DFT results

CCSD(T)//ωB97X-D3(BJ) gives the gas-phase dissociative ionization e⁻ + MoCpH → MoCp⁺ + H + 2 e⁻ (remark: not checked against measurements; some of this molecule's thresholds have a large triples correction; a ground state's spin is unsure) a thermochemical threshold at 0 K of 8.97 eV. r2SCAN gives an In atom (bonded to 6 O at 2.10 to 2.34 Å) in amorphous InGaZnO4 of low density (5.53 g/cm³) (defect-free, quenched sample 2) (remark: such values missed their lab check, which had only other elements; a learned potential made the glass) a quadrupole coupling constant C_Q of ¹¹⁵In of -188 MHz and an EFG asymmetry parameter η of 0.58. transition-state theory on optB88-vdW//r²SCAN+rVV10 predicts that the reaction [C5H14NSi]* + Mo(NMe2)4 → NMe2* + [C5H14NSi]Mo(NMe2)3* (Mo(NMe2)4 = tetrakis(dimethylamido)molybdenum) at a full inhibitor layer of (dimethylamino)trimethylsilane (bound by SiMe3(NMe2) → SiC5H14N* + ½ H2; 2.0 per nm²) on bare W(110) surface (surface cell area 1.48 nm², p = 10 Pa) (remark: not checked against measurements; with estimated vibrations) has a common logarithm of the forward reaction rate coefficient (per second, from the adsorbed state) at 250 °C of -17.1. r2SCAN predicts that Si on Ge's site next to interstitial H in diamond-cubic Ge (Fd-3m) (at the measured lattice, charge +1, C3v symmetry, local vibrational mode: the highest of 4, an asymmetric Si-H-Ge stretch) (remark: rough, as the stretch pulls hard on its neighbours) has a H→D isotope shift of the defect's harmonic vibrational frequency of -566.9 cm^-1 and a ν(H)/ν(D) (harmonic, H → D at the defect) of 1.406. HSE06-D3(BJ) on r²SCAN+rVV10 geometries gives a single Cl2 molecule on a pristine freestanding hexagonal SiO2 bilayer (in its well within the opening) a calculated gap between the highest occupied and lowest unoccupied states at Γ for a sheet supercell of 84 atoms of 4.79 eV. HSE06 on r²SCAN+rVV10 geometries predicts that aluminum-doped HfO2, monoclinic P21/c polymorph, 12.5% cation-site substitution, 3.12% of O sites vacant as compensation (ε_xx = ε_yy = -2% referred to the polar phase's (111) plane, this phase's own lowest-energy orientation, one SQS realization, Hf28Al4O62) (remark: not checked against measurements) has a calculated bandgap energy (counting any defect levels) of 5.34 eV. PBEsol predicts that In on Ru's site at the basal ⟨a⟩ edge dislocation in Ru (P63/mmc) (Burgers vector 1/3⟨11-20⟩, line along ⟨1-100⟩, glide plane (0001), one defect per 9.3 Å of line) (remark: the same calculation in r2SCAN missed its lab check in other metals) has an E_b to the dislocation, positive if attractive of 2.04 eV. DD-r²SCAN predicts that a P substitutional on O in m-HfO2 (O site type: 3 × Hf at mean 2.08 Å, spin polarization 1 μB at q = +6 and 0 μB at q = +5, metastable minimum used for q = +5) (remark: it has rearranged away from the named sites; one charge is never the lowest (negative U); an unsure charge correction; the host also self-traps holes; such values missed their lab check) has a Franck-Condon photoionization energy for hole release from charge +6 of 4.18 eV. r²SCAN with semicore states predicts that a Ga atom (bonded to 4 O at 1.82 to 1.93 Å) in amorphous ternary oxide containing gallium and zinc in a mole ratio of 2 to 1 (non-defective cell, melt-quench realization 1) (remark: such values missed their lab check; a learned potential made the glass; the sign means little, as η is near 1) has a ⁷¹Ga quadrupolar coupling constant C_Q of 24.4 MHz. PBE0-D3(BJ)//ωB97X-D3(BJ) gives the dissociation of HfCl2(OH)2 into HfCl(OH)2 and Cl in the gas phase (remark: not checked against measurements) a BDE at 0 K of 5.26 eV. r²SCAN on HSE06 geometries gives the complex formed by a H interstitial defect and a H interstitial defect in wurtzite AlN (charge -1, spin 1/2, about C3v symmetry, nucleus: Al with 4 N at 1.87 to 1.90 Å and 1 H at 2.00 Å, 2.0 Å from the atom with the most spin, mean of 3 alike) (remark: this charge is never the stable one) a ²⁷Al C_Q of -1.09 MHz and a Voronoi spin population of the atom of 0.001 electrons. TASK predicts that O vacancy with added N near the amorphous SiO2/amorphous InGaZnO4 interface (in the amorphous SiO2, 0.3 Å away from interface 1) (remark: one site in one model; a metastable level in HSE06; includes a wider rearrangement of the stack; the same calculation in HSE06 missed its lab check) has an ε(+3/+2) − E_VBM, a-InGaZnO4 of 1.36 eV, an ε(+2/+1) − E_VBM, a-InGaZnO4 of 0.71 eV, an ε(+1/0) − E_VBM, a-InGaZnO4 of 0.57 eV and an ε(0/-1) − E_VBM, a-InGaZnO4 of 1.35 eV. r²SCAN+rVV10 predicts that a freestanding (0001)-oriented α-Al2O3 (corundum structure, R-3c) film 8 cation layers thick (lattice allowed to relax in the film plane, areas evaluated as cut, nothing adsorbed, axes of the 4.8 × 4.8 × 13.0 Å cell) (remark: not checked against measurements) has a surface energy σ (mean of both faces) of 2.11 J/m^2, an energy relative to the bulk α (corundum, R-3c) phase of 322.3 meV per cation and an unsigned vacuum potential jump ΔV_vac between opposite faces of 0.00 eV. HSE06 predicts that (Ge, Ti) co-doped monoclinic Hf0.5Zr0.5O2 (P21/c) with 3.12% Ge and 3.12% Ti on the cation sites (fully relaxed, single Hf15Zr15GeTiO64 SQS) (remark: not checked against measurements) has an average ion-clamped dielectric constant ε_∞ of 4.42. r²SCAN + Boltzmann transport with a constant mean free path gives Rh3Te2 (Cmcm) (r2SCAN-optimized geometry with lattice parameters a < c < b) (remark: not checked against measurements) a transverse Lorentz-force magnetoresistance Δρ/ρ (mean over three axes, B × MFP = 100 T nm) of 2.9 %, a transverse Lorentz-force magnetoresistance Δρ/ρ (mean over three axes, B × MFP = 1000 T nm) of 51 %, an orbital Δρ/ρ (B ∥ I, three-axis average, Bℓ = 100 T nm) of 1.6 % and an orbital Δρ/ρ (B ∥ I, three-axis average, Bℓ = 1000 T nm) of 22 %. RPBE//rev-vdW-DF2 predicts that the dissociation of adsorbed RhH(PF3)4 into adsorbed Rh(PF3)4 and H on the Al/Rh-terminated RhAl(110) surface (remark: this method puts whole depositions too far uphill) has a ΔE_r (each adsorbed species calculated separately) of -0.11 eV. optB88-vdW//rev-vdW-DF2 gives SiCl2I2 adsorbate on PtSi(011) with Si termination, indexed with axes b < a < c (remark: the same calculation in rev-vdW-DF2 missed its lab check on binding energies; a pose with a barely broken bond is lower; some starts fell apart, so it may be short-lived) a Gibbs adsorption energy within the harmonic approximation at 200 °C and 10 Pa of 0.62 eV, a Gibbs adsorption energy within the harmonic approximation at 300 °C and 10 Pa of 0.89 eV and a Gibbs adsorption energy within the harmonic approximation at 400 °C and 10 Pa of 1.15 eV. LAK + Landauer transport predicts that the 70.5° [110] (0 0 1)/(-2 2 1) asymmetric tilt grain boundary in CsCl-type NiAl (remark: the same calculation in r2SCAN missed its lab check on pure metals' clean boundaries) has an area-normalized resistance of 0.773 fΩ m², a mean electron reflection probability for incidence from the (0 0 1) grain of 41.7 %, a mean electron reflection probability for incidence from the (-2 2 1) grain of 46.3 % and an areal Landauer conductance of 0.5685 ×10¹⁵ S/m². LAK on r²SCAN geometries predicts that an In atom (bonded to 6 O; 2.89 Å from the defect) at interstitial H (charge +1; as a hydroxyl; nearest metals In at 2.5 Å, In at 2.7 Å, Ga at 2.7 Å, In at 2.8 Å and In at 2.9 Å) in amorphous oxide with a metal composition of In:Ga:Zn = 10:1:1 (remark: such values missed their lab check, which had only other elements; a learned potential made the glass; includes a lasting rearrangement of the glass; the sign means little, as η is near 1) has a quadrupole coupling constant C_Q of ¹¹⁵In of 130 MHz. HSE06//r²SCAN+rVV10 gives the removal of one surface atom as InCl3(g) on hydroxylated bixbyite In2O3(111) with a bridging OH coverage of 3.4 per nm², in which 2.3 OH per nm² have been replaced by Cl (simulation cell with a 1.78 nm² cross-section parallel to the surface) (remark: not checked against measurements; an upper bound) an energy cost of removal at the easiest site found, with any ligands abstracted from the surface of 7.12 eV. r²SCAN+rVV10 predicts that NiCp2 adsorbed on Ir(111), with a quarter layer of O in fcc hollows (2×2) (coverage 0.98 per nm², intact) (remark: partly dissociated, with a bond stretched by over 18%) has a length of the shortest adsorbate-to-surface Ni-Ir bond of 2.66 Å, a length of the shortest adsorbate-to-surface C-Ir bond of 2.15 Å, a length of the shortest adsorbate-to-surface Ni-O bond of 1.94 Å, a largest Δd(Ni-C) on adsorption of 1.322 Å, a largest Δd(C-C) on adsorption of 0.076 Å and a largest Δd(C-H) on adsorption of 0.021 Å. HSE06 + Boltzmann transport with a constant relaxation time predicts that Nb6Zn7 (R-3m) (r²SCAN geometry) (remark: the same calculation in r2SCAN missed its lab check on Hall coefficients for a constant mean free path) has an ordinary Hall coefficient R_0 at 295 K in a weak field parallel to a (negative for electron-like carriers) of 7.38 ×10⁻¹⁰ m³/C, a 295 K low-field ordinary Hall coefficient (B along c, electrons negative, holes positive) of -20.9 ×10⁻¹⁰ m³/C and a direction-averaged ordinary low-field Hall coefficient R_H at 295 K (negative for electrons) of -2.05 ×10⁻¹⁰ m³/C. rev-vdW-DF2 gives Pd7P3 (R-3) a mean atomic volume of 14.8 Å3/atom. When Pd7P3 (R3) is measured, the volume is 14.60 Å³/atom (diffraction). r²SCAN+rVV10 predicts that Ti-substituted Pca2₁ ZrO2, 6.25% of cation sites ((111)-oriented film at +1% epitaxial strain, biaxial, one Zr30Ti2O64 special quasirandom structure, uniform switching through the t-phase) (remark: this method missed its lab check; real films switch at far lower fields) has an intrinsic switching field from the maximum slope of the energy path, forward of 7.5 MV/cm and an E_c (intrinsic, max. path slope, backward) of 10.2 MV/cm. RPBE//rev-vdW-DF2 gives the reaction NiCp(NO)* → Ni(NO)* + (Cp)* on Ni-terminated δ-Ni2Si(100) (axes b < a < c) an E_TS − E_IS, with the adsorbed reactant as initial state of 1.00 eV and an E_TS − E(gas-phase reactant) of -0.34 eV. ωB97X-D3(BJ) (ωB97X-V for some structures) gives the reactant complex of the gas-phase oxidative addition Ru(PhEt) + CH3CH2I → Ru(C2H5)(PhEt)I (triplet; PhEt: ethylbenzene) an entropy relative to the separated reactants at 298 K and 1 bar of -153.9 J/(mol K). r2SCAN gives MnP-type IrSi (Pnma) (r2SCAN cell and atomic positions, with c > a > b) (remark: the lattice has imaginary phonons at 295 K in one or more functionals) a product of bulk resistivity and electron mean free path for current along a, with constant mean free path of 66.6 ×10⁻¹⁶ Ω m², a ρ₀λ product along b (constant mean free path approximation) of 8.17 ×10⁻¹⁶ Ω m², a (ρ₀λ)_c, constant mean free path of 25.0 ×10⁻¹⁶ Ω m² and a ρ_0λ from the directionally averaged conductivity in the constant-mean-free-path approximation of 16.9 ×10⁻¹⁶ Ω m². ωB97M(2)//PBE0-D3(BJ) gives the gas-phase reaction PH2(nPr) → PH3 + propene (remark: not checked against measurements) a ΔH(298 K) of reaction of 91.6 kJ mol⁻¹. RPBE//rev-vdW-DF2 predicts that CH3CHCH adsorbed on Hf/N-terminated HfN(100) (remark: the same calculation in rev-vdW-DF2 missed its lab check; the program warned about an electronic state) has an energy of formation from CH4(g) and H2(g) of 3.22 eV. one-shot HSE06 on r²SCAN+rVV10 orbitals and geometries predicts that free-standing TiO2 in the rutile structure (P42/mnm, (101) slab, thickness = 6 cation layers) (2 by 1 cell, each surface having taken up 5 H2O for every 50 Å²) (remark: not checked against measurements; some molecules are loosely bound and turn easily; sensitive to the arrangement of H) has an IP − IP_bare (each from the bulk valence band edge and averaged over both faces) of -0.89 eV. r²SCAN-D4/SMD//B3LYP-D4 predicts that the aqueous GeHF2-SiH3 + HF reaction (Ge–Si cleavage, SiGe cluster model) (with 3 extra water molecules treated explicitly, 1 mol L⁻¹ etchant, direct pathway involving no adduct) (remark: this method missed its lab check) has a complexation free energy at 25 °C (reactant complex minus separated reactants) of 18.2 kJ mol⁻¹, a G_rel of the TS (Ge–F formation + Ge–Si scission + 3 H transfers, 25 °C, zero at isolated reactants) of 160.0 kJ mol⁻¹ and a free energy of the product complex with respect to the isolated reactants at 25 °C of -7.0 kJ mol⁻¹. transition-state theory on r²SCAN+rVV10 gives an isolated Co adatom on a pseudomorphic Nb monolayer on Mo(110) (remark: not checked against measurements; functionals disagree on its spin; the added element's arrangement is assumed) a single-path hopping rate in the most favorable direction at 25 °C of 6.4e+06 s⁻¹, a single-path hopping rate in the most favorable direction at 100 °C of 8e+07 s⁻¹, a single-path hopping rate in the most favorable direction at 250 °C of 1.4e+09 s⁻¹ and a single-path hopping rate in the most favorable direction at 400 °C of 7.1e+09 s⁻¹.